DFT results

Compound	Symmetry	Case	Method	Remark	Result	expt.
SnGaAgSe$_{4}$	I$\bar{4}$	at 600 kelvin	r2SCAN+rVV10	-	phononic part of the thermal conductivity for heat flow along the crystallographic a axis 0.91 W/mK; b-axis lattice thermal conductivity 0.91 W/mK; phonon thermal conductivity parallel to c 0.97 W/mK	-
GaNaO$_{2}$	R$\bar{3}$m	at 600 kelvin	r2SCAN	-	phononic part of the thermal conductivity for heat flow along the crystallographic a axis 6.8 W/mK; b-axis lattice thermal conductivity 6.8 W/mK; phonon thermal conductivity parallel to c 3.6 W/mK	-
kesterite-type SnZnCu$_{2}$Se$_{4}$	-	at 300 kelvin	r2SCAN	-	lattice thermal conductivity κ$_{L}$ 7.2 W/mK; phonon thermal conductivity of the isotopically pure crystal 7.2 W/mK; lattice thermal conductivity at a crystallite size of 100 nm 2.8 W/mK; lattice thermal diffusivity 4.2 mm²/s; isochoric heat capacity per unit volume 1.71 MJ/(m³ K); C$_{v}$-weighted anharmonic phonon linewidth as % of frequency 2.6	thermal conductivity = 3.2 W/(m K)
Ba3Ga2Ge4O14	P321	at 600 K	r2SCAN	-	phononic part of the thermal conductivity for heat flow along the crystallographic a axis 2.0 W/mK; b-axis lattice thermal conductivity 2.0 W/mK; phonon thermal conductivity parallel to c 2.6 W/mK	-
Ba2La2NiTe2O12	R-3	at 600 K	r2SCAN+U	-	phononic part of the thermal conductivity for heat flow along the crystallographic a axis 1.7 W/mK; b-axis lattice thermal conductivity 1.7 W/mK; phonon thermal conductivity parallel to c 1.4 W/mK	-
Al$_{8}$Fe$_{5}$	I$\bar{4}$3m	at 300 kelvin	r2SCAN	metallic, and in good metals electrons carry most of the heat; the lattice part leaves out scattering by electrons, so may be too high	lattice thermal conductivity κ$_{L}$ 2.0 W/mK; phonon thermal conductivity of the isotopically pure crystal 2.0 W/mK; lattice thermal conductivity at a crystallite size of 100 nm 1.8 W/mK; lattice thermal diffusivity 0.72 mm²/s; isochoric heat capacity per unit volume 2.76 MJ/(m³ K); C$_{v}$-weighted anharmonic phonon linewidth as % of frequency 3.1	-
Sc$_{2}$Te$_{3}$	R$\bar{3}$	at 300 kelvin	r2SCAN+rVV10	-	lattice thermal conductivity κ$_{L}$ 3.5 W/mK; phonon thermal conductivity of the isotopically pure crystal 3.5 W/mK; lattice thermal conductivity at a crystallite size of 100 nm 2.2 W/mK; lattice thermal diffusivity 2.6 mm²/s; isochoric heat capacity per unit volume 1.33 MJ/(m³ K); C$_{v}$-weighted anharmonic phonon linewidth as % of frequency 1.6	-
AmOBr	P4/nmm	at 300 kelvin	r2SCAN+rVV10	-	phononic part of the thermal conductivity for heat flow along the crystallographic a axis 7.2 W/mK; b-axis lattice thermal conductivity 7.2 W/mK; phonon thermal conductivity parallel to c 0.87 W/mK	-
AuRhO2	P63/mmc	at 300 K	r2SCAN	-	phononic part of the thermal conductivity for heat flow along the crystallographic a axis 79 W/mK; b-axis lattice thermal conductivity 79 W/mK; phonon thermal conductivity parallel to c 64 W/mK	-
GaInZn$_{3}$O$_{6}$	R3m	at 300 kelvin	r2SCAN	-	phononic part of the thermal conductivity for heat flow along the crystallographic a axis 28 W/mK; b-axis lattice thermal conductivity 28 W/mK; phonon thermal conductivity parallel to c 14 W/mK	-
BiSbSe3	Pnma	at 300 K	r2SCAN+rVV10	-	phononic part of the thermal conductivity for heat flow along the crystallographic a axis 0.78 W/mK; b-axis lattice thermal conductivity 2.1 W/mK; phonon thermal conductivity parallel to c 0.38 W/mK	BiSbSe3 (alloy, Pnma): thermal conductivity = 0.6 W/(m K) (300 K)
cubic antiperovskite Ca$_{3}$SbN	-	at 300 kelvin	r2SCAN	-	lattice thermal conductivity κ$_{L}$ 6.6 W/mK; phonon thermal conductivity of the isotopically pure crystal 6.7 W/mK; lattice thermal conductivity at a crystallite size of 100 nm 4.9 W/mK; lattice thermal diffusivity 4.0 mm²/s; isochoric heat capacity per unit volume 1.65 MJ/(m³ K); C$_{v}$-weighted anharmonic phonon linewidth as % of frequency 1.7	-